tetragonal TiBaO₃, (001)-plane biaxial strain: +0.75%; rigid-ion Morse (force field) (remark: doubtful); cell volume per atom 12.9 Å³/atom [observed: unstrained TiBaO3 (P4mm): volume = 12.86 Å³/atom (diffraction)]
Si₃GeO₈ (space group C2/m); DFT (PBEsol); cell volume per atom 8.2 Å³/atom
NiPtCo₂ (space group Cmmm); EAM (force field); cell volume per atom 11.8 Å³/atom
Zn4S2SeTe (space group P1), P1 order with 54% unlike pairs; Stillinger-Weber (force field); cell volume per atom 22.9 Å³/atom
Cd2ZnS3 (space group Imm2); Stillinger-Weber (force field); cell volume per atom 23.0 Å³/atom
PdTiGe (space group P4/nmm); SCAN; cell volume per atom 15.7 Å³/atom [observed: PdTiGe (P-62m): volume = 15.52 Å³/atom (293 K, diffraction)]
Ge (space group P4₃2₁2); Tersoff (force field); cell volume per atom 21.8 Å³/atom [observed: volume = 20.45 Å³/atom (diffraction)]
In₄As₃Sb (space group Cm), (001)-plane biaxial strain: +2%; DFT-LDA; cell volume per atom 29.9 Å³/atom
Sr2HfTiO6 (space group Pmm2); DFT (PBEsol); cell volume per atom 12.9 Å³/atom
Sr2HfZrO6 (space group P4/mmm); r2SCAN meta-GGA; cell volume per atom 14.1 Å³/atom
WSiC₂ (space group Cm); DFT (PBEsol); cell volume per atom 11.5 Å³/atom
Cs2SnBrI5 (space group I4mm), +2.4% biaxial strain in the (001) plane; PBE+D3; cell volume per atom 46.4 Å³/atom
InTe₂ (space group P3̄m1), (001)-plane biaxial strain: -1%; DFT (PBE); cell volume per atom 30.5 Å³/atom
anti-CdI2-type Ta₂C, (0001)-plane biaxial strain: -1%; DFT (PBEsol); cell volume per atom 13.4 Å³/atom [observed: unstrained Ta2C (P-3m1): volume = 13.77 Å³/atom (293 K, diffraction)]
GaAl₂NAs₂ (space group Immm), P = 2 GPa; SevenNet-0 (machine-learned potential); cell volume per atom 14.8 Å³/atom
Sn₂Sr₃O₇ (space group I4/mmm); rigid-ion Morse (force field); cell volume per atom 14.4 Å³/atom [observed: Sn2Sr3O7 (Cmcm): volume = 14.12 Å³/atom (diffraction)]
BaSrTi2O6 (space group Amm2), -1% uniaxial strain along [100]; PET-MAD-S 1.6 (machine-learned potential); cell volume per atom 12.4 Å³/atom
HfTiSi4 (space group F222), +2% uniaxial strain along [001]; DFT (PBE); cell volume per atom 15.5 Å³/atom
Ga₃V₂Hf₃ (space group P6₃/mcm); DFT (PBE); cell volume per atom 17.2 Å³/atom
GeSiN₂O (space group Cm), (001)-plane biaxial strain: -1%; DFT (PBE); cell volume per atom 13.0 Å³/atom
KCrO2 (space group C2/m), -2% biaxial strain in the (100) plane; PET-OMat-S (machine-learned potential); cell volume per atom 12.3 Å³/atom [observed: unstrained KCrO2 (R-3m): volume = 11.97 Å³/atom (diffraction)]
Al₅Ru₃Mo₃ (space group Cm), (001)-plane biaxial strain: +2.4%; DFT (PBEsol); cell volume per atom 14.8 Å³/atom
Ti₃ZrSi₄ (space group Pm); PET-MAD-S 1.6 (machine-learned potential); cell volume per atom 15.6 Å³/atom
VN (space group P63mc), at 8 GPa; DFT (PBE); cell volume per atom 10.3 Å³/atom [observed: VN (Fm-3m) at ambient pressure: volume = 8.82 Å³/atom (293 K, diffraction)]